Formula  Space group  experimental value  Theory  Remark  Static dielectric constant ε_0
cubic N2O6Sr  Pa-3, #205  static permittivity = 5.17 (N2O6Sr structure, polycrystal, 298 K)  r2SCAN+D3  -  5.5
zinc blende AlAs  -  static permittivity = 10.6  revPBE+D3  -  10.9
Sm-211 (BaCuO5Sm2)  -  static permittivity = 16.5 (at 9.9 GHz)  DFT-LDA  -  23.2
monoclinic B4C  Cm, #8  B4C (rhombohedral, R-3m): static permittivity = 10  r2SCAN+D4  -  7.8
columbite CoNb2O6  -  static permittivity = 18.4 (298 K, component 11, at 5-500 kHz)  r2SCAN+D4, with HSE06's ε∞  -  24.1
orthorhombic BaO4S  Pnma, #62  static permittivity = 7.63 (principal axis III)  B3LYP  -  14.6
zabuyelite (Li2CO3)  C2/c  static permittivity = 4.9 (monoclinic, at 166 kHz)  DFT (PBEsol)  -  5.5
orthorhombic FeO3Tb  Pnma, #62  static permittivity = 20.5 (orthorhombic perovskite, single crystal, along a, 300 K, infrared reflectivity fit)  HSEsol  -  24.0
tetragonal BaNd2O5Zn  I4/mcm, #140  static permittivity = 22.6 (ceramic, microwave frequency)  RPBE  -  39.2
cubic GaSb  -  static permittivity = 15 (298 K)  r2SCAN+rVV10  -  16.3
rock-salt SrSe  Fm-3m  static permittivity = 8.5  HSE06 hybrid DFT  -  10.7
wolframite-type MgO4W  -  static permittivity = 18 (298 K, component eps11, 5-500 kHz)  HSEsol  -  12.9
zinc blende CSi  -  static permittivity = 9.7 (3C, 300 K)  r2SCAN+D4  -  9.8
BiTaO4  Pnna  BiTaO4 (phase not stated): static permittivity = 43.5 (ceramic, microwave frequency)  PBE+D3  -  57.2
orthorhombic Sb2Se3  Pnma  static permittivity = 110 (298 K, approximate, 10-16.5 GHz)  r2SCAN meta-GGA  -  60.8
Mg4Nb2O9  P-3c1  static permittivity = 11 (corundum structure, microwave range)  r2SCAN meta-GGA  -  13.2
rock salt IRb  Fm-3m, #225  static permittivity = 4.9 (single crystal, 293 K, at 1 kHz)  revPBE+D3  -  5.1
monoclinic LaO4P  P2_1/c, #14  static permittivity = 11.1 (ceramic, microwave frequency)  B3LYP  -  12.2
oldhamite (CaS)  -  static permittivity = 9.3  B3LYP  -  11.6
montebrasite (AlHLiO5P)  -  -  RPBE  -  7.9
trigonal Ba3MgO9Ta2  P-3m1, #164  static permittivity = 25 (ceramic, at 10 GHz)  BLYP  -  40.5
trigonal Br2Fe  P-3m1, #164  -  r2SCAN+D3, with HSE06's ε∞  D3 may have made this false  25.3
wurtzite CdS  -  static permittivity = 9.1  HSE06 hybrid DFT  -  8.7
monoclinic Ca2H2Mg5O24Si8  C2/m, #12  static permittivity = 7.6 (tremolite)  r2SCAN+D3  -  6.5
rock-salt CaSe  Fm-3m  static permittivity = 7.8  revPBE  -  13.2
1T-S2Sn  -  static permittivity = 6.2 (along c, infrared reflectivity)  revPBE+D3  -  15.9
X2-Y2SiO5  C2/c  static permittivity = 10.96 (middle principal value, infrared generalized ellipsometry)  r2SCAN meta-GGA  -  10.9
B1 FRb  -  static permittivity = 6.5 (table mostly at 300 K)  r2SCAN+D3  -  5.9
wurtzite GaN  P6_3mc, #186  static permittivity = 8.9 (2H)  r2SCAN+rVV10  -  9.8
olivine LiMnO4P  -  -  HSEsol  -  9.2
Bi2Mo3O12  P21/c  static permittivity = 19 (ceramic, at microwave frequency)  HSEsol  -  23.5
beta-CdP2  -  -  PBE+D3  -  11.5